First-principles data

Cu2CdGeTeSe3 (Cm); r²SCAN+rVV10; volume 24.1 Å³ per atom
MgCr2Se4 (C2/m); DFT-HSE06; theoretical band gap 1.07 eV
Nb5Ge3C (P63/mcm), (21-30) surface; DFT-r2SCAN; work function 4.55 eV
ZrTi3N4 (Cmmm); isotropic Eliashberg theory in r²SCAN; superconducting temperature by isotropic Eliashberg theory 13.1 K
InGaTe3 (Cc); DFT-PBEsol; density 5.75 g/cm³; energy above competing phases 3 meV/atom
In2AlN3 (Cmc2_1); a calculation of effective masses (r²SCAN on HSE06's structure, without spin-orbit coupling); distance from the electrons' edge to the other spin's 0.00 eV; electrons' distance to the next band at their edge 2.75 eV; holes' least distance to the next band, among the states near their edge 0.00 eV; hole mass in the lightest direction 1.61 mₑ; hole mass in the heaviest direction 2.28 mₑ; distance from the holes' edge to the other spin's 0.00 eV
Sc4TaN5 (P6_3/mmc); DFT-r2SCAN; volume 11.1 Å³ per atom
Zr2Co (211) (I4/mcm); DFT-r2SCAN; surface energy 1.86 J/m²
SrGa2O(BO3)2 (R-3c); DFT-HSE06; theoretical band gap 5.75 eV
Hf3SnO8 (P1), temperature: 300, grain: 20; Boltzmann equation in r²SCAN; mean lattice thermal conductivity at 300 K by the Boltzmann equation in r2SCAN 6.89 W/(m K); lattice thermal conductivity in its worst direction at 300 K by the Boltzmann equation in r2SCAN 5.85 W/(m K); ratio of the best direction's lattice thermal conductivity to the worst's at 300 K by the Boltzmann equation in r2SCAN 1.31; mean width of the phonons, as a share of their frequency, at 300 K by the Boltzmann equation in r2SCAN 1.72 %; share of the lattice thermal conductivity that is tunnelling between modes at 300 K by the Boltzmann equation in r2SCAN 4.71 %; mean lattice thermal conductivity in r2SCAN at 300 K in grains of 20 nm 2.91 W/(m K)
CaPtP (P63/mmc), (11-24) surface; r²SCAN+rVV10; work function 3.88 eV
Bi3O2S3 (I4/mmm), element: S, site: S3; the Bethe-Salpeter equation for an X-ray absorption spectrum (on r²SCAN's bands) (remark: at one of S's 3 sites); cross-section at the first peak of the S K edge by the Bethe-Salpeter equation 0.30 Mb
Rb2CoCl5 (P4/mmm); r²SCAN+U; net magnetic moment 0.00 μB per atom
orthorhombic dicobalt phosphide (100); DFT-r2SCAN; work function 4.17 eV
CeVO4F (C2/m); r²SCAN+U; shear modulus 29 GPa; Young's modulus 79 GPa
ScV2Al4 (301) (I4/mmm); DFT-r2SCAN; surface energy 1.96 J/m²
ScTiN2 (R-3m); r²SCAN, from the optical spectrum; plasma energy of the free electrons 5.74 eV
Sr3(AsO4)2 (strontium arsenate) (R-3m); DFT-r2SCAN; bulk modulus 92 GPa
NaNdBr4 (P-1); r²SCAN+rVV10; formation energy -2.02 eV per atom
apatite-type strontium chlorovanadate; DFT-r2SCAN; bulk modulus 62 GPa
La4Sn3 (I-43d); DFT-HSE06; theoretical band gap 0.00 eV
Mn5PdS8 (C2/m); DFT-r2SCAN (remark: the magnetic order is undecided); net magnetic moment 0.00 μB per atom
Cu2CdSiTeS3 (Pmn2_1), temperature: 300; DFT-r2SCAN; lattice thermal conductivity along c at 300 K by the Boltzmann equation in r2SCAN 2.94 W/(m K)
hexagonal InGaO3 (P63/mmc); B3LYP; volume 11.8 Å³ per atom [experiment: volume 11.42 Å³/atom (diffraction)]
Hg8Pb3 (P-1); DFT-r2SCAN; volume 27.7 Å³ per atom
BaCa2Ge4 (Immm); DFT-r2SCAN; density 4.60 g/cm³; energy above competing phases 41 meV/atom; cohesive energy 3.77 eV/atom; states at Fermi level 0.38 per eV per atom
hexagonal La2O2S (P-3m1); an optimally tuned hybrid (PBE-based); tuned share of exact exchange at short range 31.4 %; spread of the Wannier function that it's tuned on 2.39 Å²
Cs2CrO4 (Pnma); DFT-r2SCAN; theoretical band gap 3.49 eV
BaSrHfZrO6 (F-43m); PBE0, of the electrons alone, at long wavelengths; birefringence 0.000; refractive index 2.009
PdSbTe (P2_13); r²SCAN+rVV10; density 8.28 g/cm³; energy above competing phases -34 meV/atom; cohesive energy 3.61 eV/atom; states at Fermi level 0.44 per eV per atom
zircon thorium germanate, temperature: 300; DFT-HSE06; lattice thermal conductivity along c at 300 K by the Boltzmann equation in HSE06 12.67 W/(m K)
Ta2NbPt3 (Pmma); DFT-r2SCAN; net magnetic moment 0.00 μB per atom